Computed values

Sc5ZrCo4 (P4/mmm) was studied in r2SCAN, where its atomic volume equals 17.9 Å³ per atom.
BaCe2EuO6 (Pmn21) was studied in HSE06, where its atomic volume equals 16.3 Å³ per atom.
Within r2SCAN+U, Ni7Mg24LiO32 (P4/mmm, #123) is found to have an atomic volume of 9.2 Å³ per atom.
BeIr5Sc2B2 (P4/mbm, #127) was studied in r2SCAN, where its atomic volume equals 12.7 Å³ per atom.
Within r2SCAN, Sc(NH3)Cl3 (P-1) is found to have an atomic volume of 17.5 Å³ per atom. In experiments on it, the volume is 17.13 Å³/atom (diffraction).
Within r2SCAN, CoSbS (P213) is found to have an atomic volume of 16.5 Å³ per atom. Experiment gives CoSbS (Pmn21) a volume of 17.15 Å³/atom (diffraction).
MnSi35C36 (P3m1, #156) was studied in r2SCAN, where its atomic volume equals 10.4 Å³ per atom.
Within r2SCAN, Sr3(PO4)2 (C2/c) is found to have an atomic volume of 14.6 Å³ per atom. In experiments on Sr3(PO4)2 (R-3m), the volume is 12.69 Å³/atom (diffraction).
Within r2SCAN, TlCu2TaS4 (Ama2) is found to have an atomic volume of 23.5 Å³ per atom. Measurements on it find a volume of 23.07 Å³/atom (diffraction).
Cu2MnGeTe4 (I-42m) was studied in r2SCAN, where its atomic volume equals 27.9 Å³ per atom.
ordered In0.5Ga0.5Te (P63mc, #186) was studied in r2SCAN, where its atomic volume equals 34.6 Å³ per atom.
colquiriite AlCaLiF6 was studied in r2SCAN+rVV10, where its atomic volume equals 11.4 Å³ per atom. Measurements on it find a volume of 11.63 Å³/atom (diffraction).
Zn2Nb4C (Fd-3m, #227) was studied in r2SCAN, where its atomic volume equals 14.9 Å³ per atom.
zincblende AlP (F-43m, #216) was studied in HSEsol, where its atomic volume equals 20.3 Å³ per atom.
Mg3BN3 (P63/mmc, #194) was studied in PBEsol, where its atomic volume equals 12.4 Å³ per atom. Experiment gives Mg3BN3 (P63/mmc) a volume of 12.46 Å³/atom (diffraction).
Within r2SCAN+rVV10, Zn2Pd3Mg3 (R3m, #160) is found to have an atomic volume of 15.2 Å³ per atom.
Within r2SCAN, BiTiRuO6 (P312) is found to have an atomic volume of 12.6 Å³ per atom.
CoSc15Ge32 (Cm, #8) was studied in r2SCAN, where its atomic volume equals 18.2 Å³ per atom.
Within HSEsol, AgZn2InTe4 (I-42m) is found to have an atomic volume of 30.3 Å³ per atom.
CsSbTeO6 (P312, #149) was studied in HSE06, where its atomic volume equals 18.2 Å³ per atom.
Within r2SCAN, GaFeMn (Pnma, #62) is found to have an atomic volume of 13.2 Å³ per atom.
Within r2SCAN+rVV10, Cu2C3S3 (P-1) is found to have an atomic volume of 14.3 Å³ per atom.
Within r2SCAN, BiHoSr2O6 (P21/c, #14) is found to have an atomic volume of 14.7 Å³ per atom.
Within r2SCAN, Zr4SiC2 (P63/mmc, #194) is found to have an atomic volume of 16.7 Å³ per atom.